First-principles data

Y2Rh3Sn5 [Cmc21]
functional: DFT (PBE)
average volume per atom: 21.4 Å³ per atom
experimental value: volume 20.57 Å³/atom (diffraction)

V$_3$O$_4$ [Fdd2, no. 43]
functional: r2SCAN+U
average volume per atom: 10.2 Å³ per atom

ZrSe$_2$S [Pnma, no. 62]
functional: DFT (r2SCAN)
mass per unit volume: 4.94 g/cm³
ΔE vs. competing phases: -13 meV atom⁻¹
cohesive energy: 4.74 eV atom⁻¹

ErMgNi4 [F-43m]
functional: DFT (PBE)
remark: 4f levels left out
calculated energy band gap: 0.00 eV

half-Heusler ScPtSb, compare: mixture
functional: DFT-LDA
DFT-LDA bandgap E$_g$: 0.70 eV

FeReN$_2$ [P$\bar{6}$m2, no. 187], species: O2
functional: DFT (r2SCAN)
exothermicity of the O$_2$ uptake reaction: 5.32 eV per molecule
gravimetric O$_2$ uptake in the first step: 7.9 %

BrCl [Cmcm]
functional: rev-vdW-DF2
E$_{form}$: -0.14 eV atom⁻¹

La$_2$LuAlO$_6$ [R$\bar{3}$, no. 148]
functional: hybrid DFT (HSE06)
calculated energy band gap: 6.28 eV

CaFeF$_4$ [I4/mcm, no. 140]
functional: r2SCAN+U
net magnetization: 0.00 Bohr magnetons per atom

CsPt$_3$Tl [Pmmn, no. 59]
functional: DFT (r2SCAN)
average volume per atom: 26.8 Å³ per atom

Zr6Rh2Cu [I4/mcm]
functional: DFT (r2SCAN)
bulk elastic modulus: 128 GPa

MnFe [P4/mmm, no. 123]
functional: DFT (r2SCAN)
mass per unit volume: 7.25 g/cm³
ΔE vs. competing phases: 61 meV atom⁻¹
cohesive energy: 3.89 eV atom⁻¹
density of states at the Fermi energy: 0.42 per eV per atom

Ti$_2$N$_2$ICl [P2/c, no. 13]
functional: r2SCAN+rVV10
net magnetization: 0.00 Bohr magnetons per atom

Ru2ZrAl [Fm-3m]
functional: DFT (r2SCAN)
net magnetization: 0.00 Bohr magnetons per atom

CsReN2S [Pbcm]
functional: DFT (r2SCAN)
average volume per atom: 26.0 Å³ per atom

NaMn$_3$O$_4$ [Pm$\bar{3}$m, no. 221]
functional: PBE+U
mass per unit volume: 4.74 g/cm³
density of states at the Fermi energy: 0.24 per eV per atom